Computed values

| Crystal | Space group | System | Method | Magnetic moment per atom [μB/atom] | expt. |
|---|---|---|---|---|---|
| CdCuO2 | R3m | uniaxially strained by -0.5% along [0001] | GGA-PBE | 0.15 | - |
| Cr3GaP | Pm-3m | - | GGA-PBE | 1.57 | - |
| Li2MnN2 | P-3m1 | uniaxially strained by -0.75% along [1-100] | GGA-PBEsol | 0.60 | - |
| GdPd3 | Pm-3m | - | GGA-PBEsol | 1.78 | saturation moment per atom 1.75 μB (cubic AuCu3 type, 1.8 K, isothermal magnetisation) |
| MnPbF6 | P4/mmm | keeping the HgPbF6 lattice | GGA-PBE | 0.46 | - |
| Ba2NiMoO6 | Fm-3m | keeping the Sr2NiMoO6 lattice | PBE+U | 0.20 | - |
| Na4Cr4PAs3 | Pmm2 | uniaxially strained by +2.4% along [001] | GGA-PBE | 0.75 | - |
| Hf3CrC2N2 | P4mm | -1% biaxial strain in the (001) plane | GGA-PBE | 0.34 | - |
| MoReS2Se2 | P-6m2 | - | DFT-LDA | 0.03 | - |
| Co3Cu3Sn2 | R-3m | - | vdW-DF-cx | 0.39 | - |
| Fe5PtNi4 | P4/mmm | +3.6% [100]/[001] shear strain | GGA-PBEsol | 1.61 | - |
| NdAlGe | I41md | - | DFT-LDA | 1.16 | saturation moment per atom 0.9333 μB (noncentrosymmetric tetragonal I4_1md, single crystal, in a saturating field, 2 K, magnetometry) |
| Fe5Co2Ni3 | P2/m | +2% uniaxial strain along [010], other dimensions held | GGA-PBEsol | 1.77 | - |
| MoAg6 | Fm-3m | uniaxially strained by -1.5% along [111] | GGA-PBEsol | 0.57 | - |
| MnRhIn2 | Fm-3m | at p = 3 GPa | DFT-LDA | 0.86 | - |
| CdMn2ZnTe4 | Cm | ε_biax = +1% in the (001) plane | GGA-PBEsol | 1.25 | - |